{"compound": "KAgZrSe₃", "space_group": "Cmcm", "method": "r²SCAN+rVV10", "electric field gradient (EFG) Vzz at potassium nuclei [×10²¹ V/m²]": 0.77, "potassium electric field gradient (EFG) asymmetry parameter": 0.76, "K NQCC (absolute value) [MHz]": 1.12, "K NQR frequency ν_NQR (highest line) [MHz]": 0.612, "electric field gradient (EFG) Vzz at silver nuclei [×10²¹ V/m²]": -2.19, "silver electric field gradient (EFG) asymmetry parameter": 0.78}
{"compound": "Ca₂N₂At", "space_group": "C2/c", "method": "r²SCAN shifted to the HSE06 gap", "refractive index for 589 nm light polarised parallel to the b-axis": 2.30, "index of refraction at 589 nm for light polarized 16° from the c-axis": 2.15, "principal refractive index at 589 nm (27° from a)": 2.30}
{"compound": "C₁₆H₁₁F₃O", "space_group": "P1̄", "method": "r²SCAN+rVV10 shifted to the HSE06 gap", "refractive index at 589 nm nearly normal to the ac plane": 1.57, "principal refractive index at 589 nm (16° from a)": 1.89, "index of refraction at 589 nm for light polarized 22° from the c-axis": 2.24}
{"compound": "bismuth ferrite", "space_group": "R3m", "measured": "BiFeO3 (rhombohedral perovskite, R3c): refractive index = 2.6 (at 445 nm, 298 K, approximate peak value, sol-gel film on Si, trace Bi2Fe4O9, spectroscopic ellipsometry); BiFeO3 (R3c): size of the birefringence = 0.34 (at 550 nm, optically negative, 297 K, retardation measured on an oblique cut)", "method": "r²SCAN+U shifted to the HSE06 gap", "long-wavelength refractive index": 2.36, "high-frequency dielectric constant": 5.55, "index of refraction at 589 nm": 2.46, "long-wavelength refractive-index anisotropy": 0.053, "double refraction for 589 nm light": 0.074, "Vd": 18}